Computed values

At the rVV10 level, As1 Cu1 Se1 Te1 [R3m, no. 160] (remark: doubtful: it includes the strain energy of another functional's geometry) shows a formation energy of 0.05 eV/atom.
At the BLYP level, Ba2 Cu1 Ir1 O6 [Fm-3m, no. 225] (remark: doubtful: it includes the strain energy of another functional's geometry) shows a formation energy of -1.69 eV/atom.
According to PET-OMat-S (machine-learned potential), Al4 Ni2 Rh1 [R-3m, no. 166] has a formation energy of -0.73 eV/atom.
According to optPBE-vdW, Mo4 Ta3 W2 [P-3m1, no. 164] (remark: doubtful: it includes the strain energy of another functional's geometry) has a formation energy of -0.12 eV/atom.
According to r2SCAN, In2 Ti3 [R-3m, no. 166] has a formation energy of -0.21 eV/atom.
At the HSE06+D3(BJ) level, zinc selenide [P6_3/mmc, no. 194] (remark: doubtful: it includes the strain energy of another functional's geometry) shows a formation energy of -0.56 eV/atom. In experiments on ZnSe (F-43m), the formation enthalpy is -170 kJ/mol, or -0.881 eV per atom (give or take 0.022, at room temperature, by oxide-melt solution calorimetry).
According to LDA, Mg2 Se2 Te1 Zn1 [Cmc2_1, no. 36] (remark: doubtful: it includes the strain energy of another functional's geometry) has a formation energy of -0.91 eV/atom.
According to HSE06, Al3 Co8 Mg4 Si1 [Pm-3m, no. 221] (remark: doubtful: it includes the strain energy of another functional's geometry) has a formation energy of -0.05 eV/atom.